Computed values

With DFT-LDA, we obtain for a sheet of SbNbSe4 [P2/m] (1 layer) a computed bandgap energy of 0.00 eV.
With PW91, we obtain for Nb4N5 [I4/m] a computed bandgap energy of 0.00 eV.
Calculations on the (100) surface plane of YFeNiSi2 [I-4m2] (5.8 Å thin film) with DFT (PBEsol) (remark: doubtful) yield a computed bandgap energy of 0.00 eV.
Calculations on the (010) surface plane of In2AlN3 [Imm2] (5.1 Å thin film) with DFT (PBE) yield a computed bandgap energy of 0.27 eV.
As measured, SnO2 (P42/mnm) has a band gap of 3.6 eV (n-type). With hybrid DFT (HSE06), we obtain for SnO2 [P3221] a computed bandgap energy of 3.41 eV.
As measured, bulk NiAl (CsCl structure, Pm-3m) has a band gap of 0 eV (metallic, no gap). With DFT (PBE), we obtain for the (110) surface of B2 NiAl [Pm-3m] (16.4 Å film) a computed bandgap energy of 0.00 eV.
Experiment gives CdTe (wurtzite, P63mc) a band gap of 1.53 eV (nanostructure, micro-photoluminescence). Calculations on the (10-10) surface plane of hexagonal CdTe (4.0 Å thin film) with HSE06@PBE yield a computed bandgap energy of 2.37 eV.
Experimentally, SrTiO3 (I4/mcm) has a band gap of 3.26 eV (perovskite, single crystal, 3 K, optical absorption). With SCAN, we obtain for tetragonal SrTiO3 a computed bandgap energy of 2.51 eV.
In experiments on AgInO2 (R-3m), the band gap is 2.1 eV (3-layer polytype, powder, diffuse reflectance). With hybrid DFT (HSE06), we obtain for delafossite AgInO2 [R-3m] a computed bandgap energy of 1.52 eV.
With HSE06@PBE, we obtain for AlInSb2 [P-4m2] a computed bandgap energy of 0.84 eV.
Calculations on the (11-20) surface of MgCdSe2 [P3m1] (4.3 Å film) with HSE06@PBE yield a computed bandgap energy of 3.42 eV.
Calculations on AlBP2 [Cm] with r2SCAN+D4 yield a computed bandgap energy of 1.50 eV.
In the lab, Zn2Te3O8 (C2/c) shows a band gap of 3.75 eV (single crystal, optical absorption). Calculations on Zn2Te3O8 [C2/c] with HSE06@PBE yield a computed bandgap energy of 4.83 eV.
With HSE06@PBE, we obtain for the (100) surface plane of Ge2Si [Imma] (H-passivated thin film, t = 4.0 Å) a computed bandgap energy of 2.86 eV.
With rev-vdW-DF2, we obtain for SnBiSbTe4 [R3m] a computed bandgap energy of 0.22 eV.
Experimentally, Al3GaO6 (alloy, R-3c) has a band gap of 7.88 eV (film, XPS energy-loss onset). Calculations on Al3GaO6 [R3] with DFT (PBEsol) yield a computed bandgap energy of 4.77 eV.
Experimentally, bulk AlN (wurtzite, P63mc) has a band gap of 6.0 eV (300 K). Calculations on the (11-20) surface plane of AlN (7.8 Å thin film) with HSE06@PBE yield a computed bandgap energy of 3.94 eV.
Calculations on a nanosheet of GaSBr [Pmmn] (2L) with PBE0@PBE yield a computed bandgap energy of 2.99 eV.
Calculations on Ti3Cr2N5 [C2/m] with optB86b-vdW yield a computed bandgap energy of 0.00 eV.
Calculations on the (11-20) surface plane of LiMgH3 [R3c] (9.9 Å thin film) with revPBE yield a computed bandgap energy of 3.19 eV.
When HfTiO4 (orthorhombic, Pbcn) is measured, the optical gap is 3.42 eV (film, as deposited, indirect allowed transition, XPS Hf:Ti 0.48:0.52, optical absorption). With hybrid DFT (HSE06), we obtain for the (010) surface plane of HfTiO4 [P2_1/m] (3.8 Å thin film) a computed bandgap energy of 5.82 eV.
Measurements on BAs (F-43m) find a band gap of 1.8 eV (approximate value). With DFT-LDA, we obtain for BAs [Fmm2] (remark: doubtful: the gap is so narrow that the bands may be crossed or inverted) a computed bandgap energy of 0.09 eV.
Measurements on bulk ZnS (2H, P63mc) find a band gap of 3.91 eV (2 K, gap at Gamma). Calculations on the (10-10) surface plane of wurtzite ZnS [P6_3mc] (16.2 Å thin film) with DFT (PBE) yield a computed bandgap energy of 2.45 eV.
When bulk GaP (sphalerite, F-43m) is measured, the band gap is 2.24 eV (298 K). Calculations on the (110) surface of zinc-blende GaP [F-43m] (11.7 Å film) with PBE+D3(BJ) yield a computed bandgap energy of 1.16 eV.